| Formula | Symmetry | Theory | Volume [A^3/atom] | measured |
|---|---|---|---|---|
| In5Te | Cm | r2SCAN | 29 | - |
| scandium indium sulfide (ScIn3S6) | #146 | r2SCAN | 22 | - |
| Zn2SeS | R3m | r2SCAN | 21 | - |
| LiY3Te4 | I4/mmm | PBEsol | 28 | - |
| strontium subnitride | #166 | vdW-DF-cx | 29 | - |
| HfZr2C3 | Immm | r2SCAN | 13 | - |
| defect chalcopyrite cadmium indium telluride | - | HSEsol | 35 | volume = 34.10 Å³/atom (diffraction) |
| chalcopyrite AgAlSe2 | I-42d | r2SCANh | 25 | volume = 23.83 Å³/atom (diffraction) |
| bismuth rhodium oxide (BiRhO3) | #62 | r2SCAN | 12 | - |
| hafnium nickel boride (HfNi2B2) | #139 | r2SCAN | 10 | - |
| AuIrTe4 | P2/m | r2SCAN+rVV10 | 27 | - |
| barium yttrium oxide | #62 | r2SCAN | 16 | - |
| Mg2PbN | P63/mmc | r2SCAN | 18 | - |
| yttrium selenide (Y3Se4) | #12 | r2SCAN+rVV10 | 27 | - |
| Pb4SnTeS4 | #160 | r2SCANh | 28 | - |
| barium yttrium silver sulfide (Ba2YAg5S6) | #12 | r2SCAN | 23 | - |